Computed values

CuAu-ordered InGaSb2
functional: DFT (PBEsol)
cell volume per atom: 31.6 Å^3/atom

antifluorite Na2S (Fm-3m)
functional: DFT (PBEsol)
lattice parameter a: 6.501 angstrom
crystallographic density D_x: 1.887 g/cm^3
average nearest-neighbor distance ⟨d_NN⟩: 2.815 angstrom
minimum distance from Na to any other atom: 2.815 angstrom
expt.: a = 6.526 Å (antifluorite), density = 1.856 g/cm³ (C1)

Cu2ClBr (P3m1, No. 156), under biaxial strain of +0.8% in the (0001) plane
functional: PET-MAD-S 1.6 (machine-learned potential)
strain energy: 0.638 meV per atom
mean in-plane normal stress in the tension-positive convention: 0.608 GPa

Bi8Te9 (R-3m, No. 166), under biaxial strain of +2% in the (0001) plane
functional: PET-OMAD-S+D3(BJ) (machine-learned potential)
cell volume per atom: 32.0 Å^3/atom
expt.: unstrained Bi8Te9 (R-3m): volume = 34.02 Å³/atom (diffraction)

Sc2InGaO6 (P1, No. 1), P1-type order, 50% pairs of dissimilar atoms
functional: r2SCAN meta-GGA
remark: doubtful: it includes the strain energy of another functional's geometry
heat of formation: -2.80 eV/atom

AgCu2Sn (Pmmn, No. 59)
functional: DFT (PBEsol)
lattice parameter a: 4.417 angstrom
unit-cell edge length b: 5.802 angstrom
lattice parameter c: 4.780 angstrom
crystallographic density D_x: 9.587 g/cm^3
average nearest-neighbor distance ⟨d_NN⟩: 2.699 angstrom

HfTiNb2N4 (P2/m, No. 10), uniaxial [010] strain of +1%
functional: DFT (PBEsol)
electronic DOS in a window of about ±0.2 eV centered on the Fermi energy: 0.398 states/eV per atom
strain energy: 1.121 meV per atom
σ (uniaxial, tension positive): 3.742 GPa

Li4PdCdPb2 (R3m)
functional: PET-OMAD-S (machine-learned potential)
cell volume per atom: 18.2 Å^3/atom

In5P2AsSb2 (Cm, No. 8)
functional: PET-OMAD-S (machine-learned potential)
heat of formation: -0.13 eV/atom

A15 V3Ni, constrained to the V3Pt lattice
functional: DFT (PBEsol)
average nearest-neighbor distance ⟨d_NN⟩: 2.447 angstrom
mean distance d_avg of the 12 nearest atoms from the Ni site: 2.658 angstrom

Cu6PAs (P4/mmm, No. 123)
functional: DFT (PBE)
cell volume per atom: 12.6 Å^3/atom

Cu2InGaO4 (P-3m1, No. 164), +3% shear, axes [11-20] and [1-100]
functional: DFT (PBEsol)
average nearest-neighbor distance ⟨d_NN⟩: 1.895 angstrom
minimum first-shell distance around O: 1.832 angstrom
maximum first-shell bond length around oxygen: 2.076 angstrom

Mo2Ta3N5 (R-3m, No. 166), pressure: 20 GPa
functional: r2SCAN meta-GGA
lattice parameter a: 3.092 angstrom
lattice parameter c: 36.03 angstrom
crystallographic density D_x: 13.44 g/cm^3
average nearest-neighbor distance ⟨d_NN⟩: 2.136 angstrom
mean distance d_avg of the 6 nearest atoms from the Mo site: 2.172 angstrom

TiNbSi2 (Cmmm, No. 65)
functional: DFT (PBE)
cell volume per atom: 15.4 Å^3/atom

Zr4HfO10 (R-3m), at 12 GPa
functional: DFT (PBEsol)
cell volume per atom: 10.3 Å^3/atom

Zn3TeO6 (R3, No. 146), under biaxial strain of -1.2% in the (0001) plane
functional: DFT (PBEsol)
strain perpendicular to the (0001) plane: 1.121 %

ZnSiCl6 (P3, No. 143)
functional: r2SCAN meta-GGA
crystallographic density D_x: 2.878 g/cm^3
average nearest-neighbor distance ⟨d_NN⟩: 2.203 angstrom
lattice parameter a: 6.066 angstrom
lattice parameter c: 16.63 angstrom

Cs2PbSnBr6 (Fm-3m, No. 225), uniaxial [001] strain of +0.8%
functional: MACE-MPA-0+D3(BJ) (machine-learned potential)
strain energy: 0.357 meV per atom
σ (uniaxial, tension positive): 0.346 GPa

CuPt-ordered Ga2PAs, under biaxial strain of +1% in the (0001) plane
functional: MACE-MPA-0 (machine-learned potential)
cell volume per atom: 22.5 Å^3/atom

TiSeTe (P-3m1, No. 164), under biaxial strain of -2% in the (0001) plane
functional: DFT-LDA
calculated E_gap: 0.00 eV

InAl3N4 (P3m1), -1.5% biaxial strain in the (0001) plane, other dimensions held
functional: DFT (PBE)
strain energy: 6.960 meV per atom
mean in-plane normal stress in the tension-positive convention: -6.422 GPa

L12 Ni3Fe (Pm-3m)
functional: PET-OMat-S (machine-learned potential)
K_0: 161 GPa

CdSi2 (R-3m, No. 166)
functional: r²SCAN+D4
calculated E_gap: 0.00 eV

MoSSe, two-dimensional structure, +3.6% uniaxial strain along the shortest lattice vector
functional: GFN1-xTB (tight binding)
strain energy: 8.929 meV per atom
uniaxial stress (tension positive): 2.393 N/m